Simulation summary

Mg2Zn2SiGeO8 in Imm2 was studied in DFT-PBEsol, where its computed electronic band gap equals 2.36 eV. A (100) thin film of BaHCl (about 9 Å thick, with Pb for the outermost Ba) was studied in LAK, where its computed electronic band gap equals 2.64 eV. A (100) slab of rutile HfO<sub>2</sub> in P4<sub>2</sub>/mnm (12.1 Å film) was studied in DFT-PBEsol, where its computed electronic band gap equals 3.86 eV. In the lab, HfO2 (phase not stated) shows a band gap of 5.6 eV (approximate, gate dielectric). Within HSE06@PBE, ordered InSe<sub>0.5</sub>S<sub>0.5</sub> in Pmn2<sub>1</sub> is found to have a computed electronic band gap of 1.90 eV. A (010) slab of Al<sub>3</sub>GaPAs<sub>3</sub> in Cm (10.0 Å film) was studied in DFT-PBE, where its computed electronic band gap equals 0.86 eV. Sn<sub>4</sub>Ge<sub>4</sub>Te<sub>9</sub>S<sub>3</sub> in P1 was studied in PBE0, where its computed electronic band gap equals 1.49 eV. Within DFT-HSE06, a 2D sheet of In<sub>5</sub>AlTe<sub>3</sub>Se<sub>3</sub> is found to have a computed electronic band gap of 2.18 eV. Within DFT-PBEsol, wurtzite SiGe in P63mc is found to have a computed electronic band gap of 0.35 eV. In the lab, Si0.5Ge0.5 (alloy, amorphous) shows an optical gap of 1.45 eV (film, hydrogenated a-Si,Ge:H, about 50 at.% Ge, glow discharge, Tauc plot). A (001) slab of LuNaO<sub>2</sub> in I4<sub>1</sub>/amd (5.0 Å film) was studied in PBE0@PBE, where its computed electronic band gap equals 5.09 eV. The (11-20) surface of ZnSiN2 in R3m (9.2 Å film) was studied in DFT-PBEsol, where its computed electronic band gap equals 1.18 eV. Pb2SeTe in P4/mmm was studied in DFT-HSE06, where its computed electronic band gap equals 0.61 eV. Experiment gives PbSe0.5Te0.5 (alloy, Fm-3m) a band gap of 0.3 eV (300 K, optical gap). Within HSE06@PBE, ordered GaTe<sub>0.5</sub>Se<sub>0.5</sub> in R3m is found to have a computed electronic band gap of 0.74 eV. In experiments on GaTe0.5Se0.5 (alloy, monoclinic, C2/m), the band gap is 1.8 eV (nanostructure, photoluminescence). rhombohedral perovskite AlBiO<sub>3</sub> was studied in HSE06@PBE, where its computed electronic band gap equals 4.04 eV. SnSiGe2O8 in P-1 was studied in HSE06@PBE, where its computed electronic band gap equals 3.25 eV. A (100) slab of AgLi<sub>3</sub>Cl<sub>3</sub>Br in I4mm (12.9 Å film) was studied in HSE03, where its computed electronic band gap equals 3.83 eV. A (100) slab of SnHfO<sub>4</sub> in Cmmm (10.1 Å film) was studied in rSCAN, where its computed electronic band gap equals 1.59 eV. A (100) slab of monoclinic Ga<sub>2</sub>O<sub>3</sub> (17.9 Å film) was studied in HSE06@PBE, where its computed electronic band gap equals 3.98 eV. As measured, bulk Ga2O3 (β, C2/m) has an optical gap of 4.7 eV (single crystal, (100) face, UV transmission). MoWS<sub>2</sub>Te<sub>2</sub> in Cm was studied in PBE+D3(BJ), where its computed electronic band gap equals 0.45 eV. Within DFT-r2SCAN, a (010) slab of SrSO<sub>3</sub> in P2<sub>1</sub>/m (7.9 Å film) is found to have a computed electronic band gap of 4.51 eV. Within LAK, a (001) slab of KSbS<sub>2</sub> in C2/c (8.8 Å film) is found to have a computed electronic band gap of 1.70 eV. Experiment gives bulk KSbS2 (C2/c) a band gap of 1.67 eV (polycrystal, 300 K, database entry flagged as not calculated). Ge2InSbTe5 in Cm was studied in PBE0@PBE, where its computed electronic band gap equals 1.24 eV. Sn<sub>2</sub>CdMgO<sub>6</sub> in Cm was studied in revPBE, where its computed electronic band gap equals 1.35 eV. A (001) slab of NbYO<sub>4</sub> in P2/c (7.9 Å film) was studied in PBE0@PBE, where its computed electronic band gap equals 6.33 eV. In the lab, bulk NbYO4 (C2/c) shows an optical gap of 4.3 eV (luminescence excitation spectrum). The (11-20) surface of LaLuO3 in P3m1 (5.6 Å film) was studied in PBE+D3, where its computed electronic band gap equals 2.54 eV. When bulk LaLuO3 (perovskite, Pnma) is measured, the optical gap is 5.6 eV. BiSb3O4Br4 in I4mm was studied in DFT (LDA), where its computed electronic band gap equals 1.37 eV. Within LDA (VWN), a (001) thin film of AlPt (about 7 Å thick, with Ge for the outermost Al) is found to have a computed electronic band gap of 0.00 eV. A 2D sheet of Ga<sub>3</sub>AlSe<sub>2</sub>S<sub>2</sub> was studied in HSE06@PBE, where its computed electronic band gap equals 2.95 eV. Within DFT-PBE, a (110) slab of ZB InP (12.6 Å film) is found to have a computed electronic band gap of 1.00 eV. Experimentally, bulk InP (zinc blende, F-43m) has a band gap of 1.34 eV (300 K). Within DFT-PBE, beta-GaN is found to have a computed electronic band gap of 1.58 eV. In the lab, it shows a band gap of 3.3 eV (zincblende, 0 K). Within DFT-r2SCAN, a (0001) slab of beta-Si<sub>3</sub>N<sub>4</sub> (7.3 Å film) is found to have a computed electronic band gap of 2.23 eV. Experiment gives bulk Si3N4 (amorphous) a band gap of 5.0 eV (approximate value). Within LAK, Pb4TeSSe2 in I4/mmm is found to have a computed electronic band gap of 0.90 eV. Within DFT-HSE06, a (0001) slab of hexagonal BiNa<sub>3</sub> in P6<sub>3</sub>/mmc (11.2 Å film) is found to have a computed electronic band gap of 0.00 eV. Experimentally, BiNa3 (bilayer (two triple layers), (001) oriented, P63/mmc) has a band gap of 0.41 eV (few layers, film, 2 layers, 5 K, scanning tunnelling spectroscopy).